{"compound": "Pd4AsN7", "space_group": "R3", "method": "r²SCAN", "density [g/cm³]": 6.820, "mean distance to the nearest neighbour [Å]": 1.611, "lattice constant a [Å]": 7.456, "lattice constant c [Å]": 9.083, "mean distance from N to its nearest neighbour [Å]": 1.275, "mean distance from As to its nearest neighbour [Å]": 1.753}
{"compound": "SrScAgSSe2", "space_group": "Cmcm", "method": "DFT-LDA", "theoretical smallest direct gap [eV]": 1.156}
{"compound": "CsTiO6I", "space_group": "P312", "method": "HSE", "theoretical band gap [eV]": 3.8}
{"compound": "β-bismuth niobate", "system": "Gd incorporated on the Nb sublattice (site 2 of 2), substituted fraction x = 1/4", "method": "HSE", "remark": "doubtful", "theoretical widest gap near the Fermi level [eV]": 2.614, "measured": "BiNbO4 (P-1): optical gap 3.36 eV (at an unstated temperature, by diffuse reflectance, on a polycrystal)"}
{"compound": "cubic perovskite NbBaO3", "space_group": "Pm-3m", "system": "Hf incorporated on the Nb sublattice, substituted fraction x = 1/8", "method": "r²SCAN", "lattice constant a [Å]": 4.109, "mean distance from the doped site to its 6 nearest neighbours [Å]": 2.075, "change in volume per atom [%]": 0.697}
{"compound": "GeSSe", "space_group": "P2_1/c", "method": "rev-vdW-DF2", "formation energy [eV per atom]": -0.3}
{"compound": "La2OSe2", "space_group": "Cmc21", "method": "SevenNet-l3i5 (machine-learned potential)", "remark": "doubtful: it relaxed to a cell whose proportions differ from the given one's by over 8%", "lowest optical phonon at the zone centre (negative if imaginary) [cm⁻¹]": 58.76}
{"compound": "2H-silicon", "system": "substitutional F atom, substituted fraction x = 1/36", "method": "r2SCAN0", "theoretical widest gap near the Fermi level [eV]": 0.422, "theoretical gap between filled and empty levels [eV]": 0.000, "measured": "undoped Si (4-layer polytype, P63/mmc): band gap 1.2 eV (optical transmission)"}
{"compound": "Ge9C", "space_group": "Cm", "system": "neutral Ge vacancy (site 4 of 5), 30-atom cell, Ge-rich", "method": "HSE", "remark": "doubtful: it includes the strain energy of another functional's geometry", "formation energy [eV]": 2.8}
{"compound": "La-Rh-Bi compound La2Rh2Bi", "system": "thin (100)-oriented layer, thickness: approx. 8 Å, indexing: ordered cell", "method": "GGA-PBEsol", "work function [eV]": 2.9}
{"compound": "Nb2PtNi", "space_group": "I4/mmm", "system": "neutral Nb vacancy, 36-atom cell, from the pure elements", "method": "MS-B86bl", "remark": "doubtful: it includes the strain energy of another functional's geometry", "formation energy [eV]": 2.4}
{"compound": "Pt-Sn compound Pt2Sn3", "space_group": "P6_3/mmc", "system": "vanadium incorporated on the Sn sublattice (6-fold site), doped with 16.7% vanadium", "method": "WC", "density of states within about 0.4 eV of the Fermi level [states/eV per atom]": 0.581, "spin polarisation near the Fermi level [%]": 22.01, "net spin moment of the cell [μB]": 1.783, "largest spin moment on one atom [μB]": 2.028}
{"compound": "Sc-Ni-Al compound ScNiAl2", "space_group": "Cmcm", "method": "r2SCAN+rVV10", "formation energy [eV per atom]": -0.7}
{"compound": "KHg2AlS4", "space_group": "I222", "system": "(100) surface, 12.8 Å film", "method": "r2SCAN+D3(BJ)-ATM", "theoretical band gap [eV]": 2.2}
{"compound": "CaSb2O4", "space_group": "C2/m", "system": "two-dimensional crystal, number of layers: 2", "method": "EV93", "theoretical band gap [eV]": 3.1}
{"compound": "geikielite (magnesium metatitanate)", "space_group": "R-3", "system": "Lu incorporated on the Mg sublattice, substituted fraction x = 1/8", "method": "PBEsol+DMFT", "remark": "doubtful: differences from other cells or methods may come from unequal k-meshes, smearings or other settings", "largest lasting moment of a d shell in the paramagnet [μB]": 0.804, "largest instantaneous moment of a d shell [μB]": 1.370}
{"compound": "BaYIn2", "space_group": "P4/mmm", "system": "(110) surface, 5.5 Å film", "method": "HSE", "theoretical band gap [eV]": 0.0}
{"compound": "ScIn4AlN6", "space_group": "C2", "system": "neutral Sc-on-In antisite (site 4 of 4), 36-atom cell, from the pure elements", "method": "MS1", "remark": "doubtful: it includes the strain energy of another functional's geometry", "formation energy [eV]": -3.6}
{"compound": "Pt5PdCo4Ni2", "space_group": "Imm2", "method": "GGA-PBEsol", "volume [Å³ per atom]": 13}
{"compound": "ScZr3S (scandium zirconium sulfide)", "space_group": "Pm-3m", "method": "WC", "density of states within about 0.4 eV of the Fermi level [states/eV per atom]": 0.954}
{"compound": "Ti3SnC (titanium tin carbide)", "space_group": "P4/mbm", "system": "(100) surface, 11.8 Å thick film", "method": "HSE", "theoretical band gap [eV]": 0.0}
{"compound": "Sn2Zn2Cu4CSe7", "space_group": "Cm", "system": "pair in the far arrangement", "method": "mBEEF", "remark": "doubtful: it includes the strain energy of another functional's geometry", "interaction energy of the pair (negative for attraction) [eV]": -0.082}
{"compound": "BaCaAu2As2", "space_group": "P-3m1", "system": "(11-20) surface, 8.9 Å film", "method": "HSE", "ionization potential [eV]": 3.4}
{"compound": "Ba2Mg4Sn3Sb", "space_group": "P-4m2", "method": "r2SCAN+SOC", "density of states within about 0.4 eV of the Fermi level [states/eV per atom]": 0.204}
{"compound": "Pt-Cu compound Pt6Cu5", "space_group": "P1", "system": "Co incorporated on the Cu sublattice (site 4 of 5), substituted fraction x = 1/15", "method": "r2SCAN+rVV10", "density of states within about 0.4 eV of the Fermi level [states/eV per atom]": 0.690, "spin polarisation near the Fermi level [%]": -5.68, "net spin moment of the cell [μB]": 3.09, "largest spin moment on one atom [μB]": 2.267}
{"compound": "Ti-Ta-Ru-Al compound TiTa2Ru6Al3", "space_group": "P-3m1", "system": "neutral Ta vacancy defect, 36-atom supercell, referenced to the pure elements", "method": "r²SCAN", "formation energy [eV]": 5.7}
{"compound": "La-Sc-Ni-Sn compound LaScNi2Sn2", "space_group": "C2/m", "system": "neutral C interstitial, 24-atom supercell, referenced to the pure elements", "method": "r²SCAN", "formation energy [eV]": 1.6}
{"compound": "Au-Cu compound Au3Cu13", "space_group": "Amm2", "system": "neutral Au vacancy defect (next to 1 Au and 11 Cu), 32-atom host supercell", "method": "r2SCAN+D3(BJ)", "density of states within about 0.4 eV of the Fermi level [states/eV per atom]": 0.293}
{"compound": "PdTe (palladium monotelluride)", "space_group": "R3m", "system": "(11-20) surface, 11.0 Å thick film", "method": "HSE", "theoretical band gap [eV]": 0.0, "measured": "bulk PdTe (NiAs type, P63/mmc): band gap 0 eV (a metal, no gap)"}
{"compound": "Ca5PdAu4", "space_group": "P4/mmm", "system": "(110) surface, 10.0 Å film", "method": "r²SCAN", "surface energy [J/m²]": 0.7}
{"compound": "Co-Cu-Pd compound Co6CuPd", "space_group": "Pmm2", "method": "GGA-PBEsol", "density of states within about 0.4 eV of the Fermi level [states/eV per atom]": 0.979, "spin polarisation near the Fermi level [%]": -54.97, "largest spin moment on one atom [μB]": 1.605, "energy of mixing from Co3Cu and Co3Pd in the P-6m2 structure [meV/atom]": -13.30}
{"compound": "Rh-Ni compound Rh2Ni", "space_group": "Pmmn", "system": "(001) surface, 15.5 Å thick film", "method": "r²SCAN", "net magnetic moment [μB per atom]": 0.7}